Calculated properties

SrGeTeO6 (space group P312)
functional: DFT-HSE06
calculated smallest direct gap: 5.43 eV
ρ_calc: 5.26 g/cc
formation energy with respect to competing phases: -64 meV atom⁻¹

TaI3F6 (space group C2)
functional: DFT-HSE06
calculated smallest direct gap: 2.15 eV

ordered TaPtGa0.5Al0.5 (space group R3m, rhombohedral)
functional: DFT-HSE06
calculated smallest direct gap: 1.43 eV
ρ_calc: 12.94 g/cc
formation energy with respect to competing phases: 25 meV atom⁻¹

LiB6C (space group Amm2, orthorhombic)
functional: DFT-HSE06
calculated smallest direct gap: 2.35 eV

Ba2AcPaO6 (space group R-3, rhombohedral)
functional: DFT-HSE06
calculated smallest direct gap: 5.16 eV

cubic rubidium hexafluorogermanate (space group Fm-3m, cubic)
functional: DFT-HSE06
calculated smallest direct gap: 8.77 eV

zincospiroffite (Zn2Te3O8)
functional: DFT-HSE06
calculated smallest direct gap: 4.83 eV
calculated E_g^SOC: 4.80 eV
ρ_calc: 5.41 g/cc
formation energy with respect to competing phases: -12 meV atom⁻¹
measured: band gap = 3.75 eV (single crystal, optical absorption)

Ac3GaO6 (space group Cmc21, orthorhombic)
functional: DFT-r2SCAN
calculated smallest direct gap: 3.96 eV

Li3WO3N (space group I-43m, cubic)
functional: DFT-HSE06
calculated smallest direct gap: 3.14 eV
calculated E_g^SOC: 3.03 eV

Cs3AuPb4 (space group Pmmn, orthorhombic)
functional: DFT-HSE06
calculated smallest direct gap: 1.18 eV

KGeSiH (space group C2/m, monoclinic)
functional: DFT-HSE06
calculated smallest direct gap: 1.83 eV

LiH (space group P63/mmc)
functional: DFT-r2SCAN
calculated smallest direct gap: 3.66 eV